{"formula": "rhombohedral perovskite lanthanum cobalt oxide", "xc": "PBEsol", "volume [Å³/atom]": 10.8, "lab value": "LaCoO3 (Pm-3m): volume 11.15 Å³/atom (diffraction)"}
{"formula": "tetragonal BaZnAg3", "sg": "I4mm", "xc": "PBEsol", "theoretical band gap [eV]": 0.00}
{"formula": "cubic AlB3N4", "sg": "P-43m", "case": "-3% [111] uniaxial strain", "xc": "GFN1-xTB (tight binding)", "theoretical band gap [eV]": 5.25}
{"formula": "Hf2ScMn3Ge3", "sg": "Amm2", "xc": "PBEsol", "energy of mixing from ScMnGe and HfMnGe in the P-62m structure [meV/atom]": -5.596, "Poisson's ratio (Hill average)": 0.220, "longitudinal speed of sound in a polycrystal [km/s]": 4.843, "transverse speed of sound in a polycrystal [km/s]": 2.902, "elastic Debye temperature [K]": 383.3}
{"formula": "monoclinic BaLaAu2Sn2", "sg": "C2/m", "xc": "BEEF-vdW", "theoretical band gap [eV]": 0.00}
{"formula": "tetragonal SrMgSb", "sg": "I4/mmm", "xc": "SOGGA", "lowest optical phonon at the zone centre (negative if imaginary) [cm⁻¹]": 65.34}
{"formula": "cubic MgZrIrIn", "sg": "F-43m", "xc": "SCAN", "volume [Å³/atom]": 17.6}
{"formula": "orthorhombic Ta2Nb2CN3", "sg": "Amm2", "xc": "MACE-MPA-0 (machine-learned potential)", "shear modulus (Hill average) [GPa]": 144.2, "Young's modulus (Hill average) [GPa]": 380.7, "Poisson's ratio (Hill average)": 0.320, "longitudinal speed of sound in a polycrystal [km/s]": 6.949, "transverse speed of sound in a polycrystal [km/s]": 3.577, "elastic Debye temperature [K]": 535.0}
{"formula": "KSeO2Br", "sg": "P21/m", "xc": "r2SCAN", "remark": "doubtful", "mean electron effective mass [m_e]": 0.54}
{"formula": "monoclinic MnRe2FeB4", "sg": "Pm", "xc": "PBEsol", "formation energy [eV/atom]": -0.35}
{"formula": "MgCN2", "sg": "P63/mmc", "case": "+0.75% shear strain between [1-100] and [11-20]", "xc": "r2SCAN", "lowest optical phonon at the zone centre (negative if imaginary) [cm⁻¹]": 35.54, "mean lattice thermal conductivity at 300 K [W/(m K)]": 22.32, "lattice thermal conductivity across the c axis at 300 K [W/(m K)]": 23.01, "mean lattice thermal conductivity at 300 K with a single isotope of each element [W/(m K)]": 23.03}
{"formula": "monoclinic Sn2Si", "sg": "C2/m", "xc": "r2SCAN+SOC", "theoretical band gap [eV]": 0.00}